DFT results

Compound; Space group; System; Functional; Remark; Result; observed
In3B5N8; No. 156; -; r2SCAN+D3(BJ)-ATM+SOC; -; density of states within about 0.4 eV of the Fermi level 0.238 states/eV per atom; -
4H-Ge; P63/mmc; -; DFT-LDA; without LO-TO splitting; highest zone-center phonon 297 cm-1; Ge (diamond cubic, Fd-3m): highest zone-centre phonon = 300.5 cm⁻¹ (300 K, micro-Raman spectroscopy)
Ni2GeSi; No. 31; +3% biaxial strain in the (001) plane, other dimensions held; SevenNet-l3i5 (machine-learned potential); -; "energy relative to the unstrained cell 23.30 meV/atom; mean in-plane stress, positive in tension 8.947 GPa"; -
TaBiCa2O6; No. 87; -; SevenNet-0 (machine-learned potential); -; formation energy -2.5 eV/atom; -
InGa4N5; No. 166; +1% biaxial strain in the (0001) plane; GGA-PBEsol; -; strain normal to the (0001) plane -0.383 %; -
hexagonal dilithium peroxide; No. 194; +1.5% biaxial strain in the (0001) plane; GGA-PBEsol; -; "lattice constant a 3.172 Å; lattice constant c 7.540 Å; density 2.318 g/cm³; mean distance to the nearest neighbour 1.799 Å; shortest distance from O to its first shell of neighbours 1.531 Å; longest distance from O to its first shell of neighbours 1.531 Å"; "unstrained LiO (P63/mmc): density = 2.26 g/cm³; unstrained LiO (P63/mmc): a = 3.183, c = 7.726 Å (diffraction)"
SnSiC2; P3m1; -; GGA-PBEsol; -; volume 13 Å³/atom; -
Hg5CdTe6; No. 1; -; GLLB-SC; -; calculated smallest direct gap 1.238 eV; -
AlIn2AsSb2; No. 44; -; r²SCAN; -; "lattice constant a 4.415 Å; lattice constant b 13.34 Å; lattice constant c 6.255 Å; density 5.184 g/cm³; mean distance to the nearest neighbour 2.623 Å; shortest distance from Al to its first shell of neighbours 2.547 Å"; -
WMo2Si6; C222; +3% biaxial strain in the (010) plane; rSCAN; doubtful: the gap is so narrow that the bands may be crossed or inverted; calculated band gap 0.1 eV; -
HfSn3O8; P2/m; -; LAK; doubtful: it includes the strain energy of another functional's geometry; formation energy -2.5 eV/atom; -
antifluorite dilithium selenide; No. 225; -; RPBE+D3; -; static dielectric constant 8; -
Hf3CoPd2Si3; P21/m; -; GGA-PBE; -; "lattice constant a 6.577 Å; lattice constant b 3.865 Å; lattice constant c 11.08 Å; β of the conventional cell 91.20 °"; -
Zn2MgO3; No. 156; -3% uniaxial strain along [1-100], other dimensions held; GGA-PBEsol; -; electron effective mass 0.22 m_e; -
Mn4S2TeSe; P-6m2; -; MACE-MPA-0 (machine-learned potential); not the ground state; lowest optical phonon at the zone centre (negative if imaginary) 48.83 cm⁻¹; -
fcc elemental ruthenium; -; -; GGA-PBEsol; -; bulk modulus 342 GPa; Ru (hcp, P63/mmc): bulk modulus = 320.8 GPa
rock-salt GaN; Fm-3m; -3% biaxial strain in the (001) plane; DFT-LDA; -; calculated smallest direct gap 3.100 eV; unstrained GaN (P63mc): band gap = 3.39 eV (bulk)
ZnMgO2; No. 166; +1% uniaxial strain along [0001]; GGA-PBEsol; -; volume 10 Å³/atom; -
OsNbO4; No. 65; -; r²SCAN; doubtful; lattice constant c 2.886 Å; -
AlB5P6; No. 187; -; PBE+D3(BJ); -; volume 17 Å³/atom; -
CrSe; P63/mmc; -; MS2; not the ground state; calculated band gap 0.0 eV; -
Ag2TiBaSb4; No. 99; -; PET-OMAD-S (machine-learned potential); -; formation energy -0.3 eV/atom; -
aluminium nitride; -; -; revPBE; -; calculated band gap 4.0 eV; band gap = 6.2 eV (2H, direct)
MoZrO5; No. 6; -; GGA-PBE; -; lowest optical phonon at the zone centre (negative if imaginary) -272.6 cm⁻¹; -